Calculated properties

Crystal, Symmetry, Case, experimental value, Functional, Remark, Result
Zn₃Mg₂O₅, "Imm2, No. 44", "In atom occupying a Mg lattice site (In(Mg)), 1 of 6 replaced", "Zn0.6Mg0.4O (alloy, wurtzite, P63mc): optical gap 4.35 eV (film, 298 K, approximate, excitonic absorption edge, barrier layers, optical transmittance)", PBE, -, theoretical width of the largest electronic gap close to EF 1.087 eV; theoretical occupied-unoccupied gap 0.000 eV
chalcopyrite GaInP₂, -, "(110) facet, film 8.0 angstroms in thickness", -, PBE, -, CBM depth below vacuum 3.98 eV
NbTiSi₄, "F222, No. 22", "(110) facet, film 4.1 angstroms in thickness", -, PET-MAD-S 1.6 (machine-learned potential), -, γ_surf 2.01 J m-2
InSb₃Te₆, -, freestanding sheet, -, HSEsol, doubtful, CBM depth below vacuum 4.58 eV
MoTiC₂, "R3̄m, No. 166", "(112̄0) facet, film 7.6 angstroms in thickness", -, r2SCAN, -, electronic DOS in a window of about ±0.2 eV centered on the Fermi energy 0.536 states/eV per atom
ZrGeSb, "P4/nmm, No. 129", "neutral interstitial Zr (Zrᵢ), 24-atom supercell, elemental reference states", -, PET-OMAD-S (machine-learned potential), -, formation enthalpy 2.25 eV
SnHfO₄, "P2₁/m, No. 11", "neutral Hf vacancy defect (Vac(Hf)), 24 atoms per supercell", -, optB88-vdW, -, theoretical width of the largest electronic gap close to EF 1.846 eV; theoretical occupied-unoccupied gap 0.000 eV
Mg₃P₂, "P3̄m1, No. 164", "(112̄0) facet, film 12.4 angstroms in thickness", -, vdW-DF-cx, doubtful: it includes the strain energy of another functional's geometry, γ_surf 1.10 J m-2
wurtzite AlN, P63mc, "(10-10) surface, 5.4 Å film", "bulk AlN (2H, P63mc): band gap 6.2 eV (300 K)", HSE06@PBE, -, theoretical energy gap 3.81 eV
Au₂Li₇N₃, "R3̄m, No. 166", -, -, PBEsol, doubtful: the gap is so narrow that the bands may be crossed or inverted, theoretical energy gap 0.13 eV
Bi₃SbTe₆, -, freestanding sheet, -, PBE0@PBE, -, CBM depth below vacuum 4.04 eV
ZrSSe, "P3m1, No. 156", "freestanding sheet, 3L", -, PBE+D3(BJ), doubtful, IP 5.77 eV
1T-PtSe₂, "P3̄m1, No. 164", "P atom occupying a Se lattice site (P(Se)), +1.6% biaxial strain in the (0001) plane, 1/18 doping", -, PBE+D3(BJ), -, electronic DOS in a window of about ±0.4 eV centered on the Fermi energy 0.244 states/eV per atom
VSe2, P-3m1, "sheet, 2 layers", "VSe2 (P-3m1): work function 5 eV (film, 1 layer, 300 K, synchrotron photoemission)", vdW-DF, -, work function Φ 5.05 eV
graphite (C), "P6₃/mmc, No. 194", "freestanding sheet, 1 layer thick", "C (graphene, P63/mmc): work function 4.34 eV (monolayer, film)", r2SCAN, -, work function Φ 4.27 eV
Sc, -, "thin film exposing the (111) face, ~8 Å thick", -, LDA, -, electronic DOS in a window of about ±0.2 eV centered on the Fermi energy 2.353 states/eV per atom
H2CuSO5, P-1, "N substituting for O (site 2 of 5), 10% N", -, r2SCAN+rVV10, -, total spin moment per cell 1 μ_B; largest atomic spin magnetic moment 0.702 μ_B
YLuSiGeO7, P1, -, -, r2SCAN, -, avg. distance from Si to its 4 NNs 1.638 angstrom
Ga2AlNP2, Imm2, "(100) surface, 5.4 Å film", -, PET-OMat-S (machine-learned potential), -, γ_surf 0.92 J m-2
Al₂O₃, "R3m, No. 160", "Ga atom occupying an Al lattice site (Ga(Al)) (5-fold site), 1 of 14 replaced", undoped Al2O3 (phase not stated): band gap 8.8 eV (approximate), HSE06@PBE, -, theoretical width of the largest electronic gap close to EF 5.769 eV; theoretical occupied-unoccupied gap 5.769 eV
rock-salt CaSe, -, "(001) facet, film 11.9 angstroms in thickness", -, BLYP, doubtful: it includes the strain energy of another functional's geometry, γ_surf 0.26 J m-2
Na2PdC2, P-3m1, "P substituting for C, 1 in 12", -, MACE-MPA-0+D3(BJ) (machine-learned potential), -, substitution energy 0.43 eV
Cd2SiGeAs4, I-4, -, -, WC, -, V/N 24.5 Å³ per atom
L12 Ni₃Si, -, "(111) facet, film 10.1 angstroms in thickness", -, PBEsol, -, electronic DOS in a window of about ±0.2 eV centered on the Fermi energy 0.961 states/eV per atom
AlInAs₂, "P3̄m1, No. 164", "(101̄0) facet, film 13.3 angstroms in thickness", -, LDA, -, work function Φ 5.14 eV
Al3InO6, Pc, -, -, PBE, -, mixing enthalpy with respect to Pbcn In₂O₃ and Pbcn Al₂O₃ 35.61 meV/atom
demicheleite-(Br) (BiSBr), "Pnma, No. 62", "Hf atom occupying a Bi lattice site (Hf(Bi)), 1 of 8 replaced", -, r2SCAN+D3(BJ), -, unit cell dimension a 7.997 angstrom; cell parameter along the b axis 4.033 angstrom; c-axis lattice parameter 10.08 angstrom; mean dopant-site bond length (CN = 5) 2.652 angstrom; ΔV_atom/V_atom -1.402 %
Ga₁₁InLa₂, "Cm, No. 8", -, -, LDA, doubtful: it includes the strain energy of another functional's geometry, mixing enthalpy with respect to P4/nbm LaIn₆ and P4/nbm LaGa₆ -0.799 meV/atom
CeHgO3, R32, "neutral Hg vacancy, 30-atom cell", -, LDA, "doubtful: the moment doesn't fit the electron count, so bands are partly filled on this k-mesh", total spin moment per cell 0.991 μ_B; largest atomic spin magnetic moment 0.191 μ_B
IrTi₃Si₄, "Pm, No. 6", "Al atom occupying a Si lattice site (Al(Si)) (site 1 of 4), 1 of 16 replaced", -, PBEsol, -, substitution energy 0.74 eV
Ag₂Au, "P3̄m1, No. 164", "In atom occupying an Ag lattice site (In(Ag)), 25% In substitution", -, PBE, -, electronic DOS in a window of about ±0.4 eV centered on the Fermi energy 0.295 states/eV per atom
InAlN2, P3m1, -, "Al0.5In0.5N (alloy, wurtzite, P63mc): optical gap 2.56 eV (film, sputtered on sapphire, degenerate n-type 10^20-10^21 cm-3, Burstein-Moss shifted)", LDA, -, theoretical width of the largest electronic gap close to EF 0.329 eV; theoretical occupied-unoccupied gap 0.329 eV